In experiments on La3InN (Pm-3m), the volume is 26.96 Å³/atom (diffraction). With PBEsol, we obtain for inverse perovskite La₃InN a cell volume per atom of 26 Å³ per atom.

As measured, Zr2Ga (I4/mcm) has a volume of 20.39 Å³/atom (diffraction). Calculations on Zr2Ga (I4/mcm) with PBE yield a cell volume per atom of 20 Å³ per atom.

Calculations on BaPb₃Se₄ (barium lead selenide) (Pm3̄m, #221) with PET-OMAD-S (machine-learned potential) yield a cell volume per atom of 30 Å³ per atom.

Experimentally, unstrained Ba2NH (R-3m) has a volume of 23.97 Å³/atom (293 K, diffraction). Calculations on Ba2NH (R-3m) (-1% biaxial strain in the (0001) plane) with RPBE yield a cell volume per atom of 25 Å³ per atom.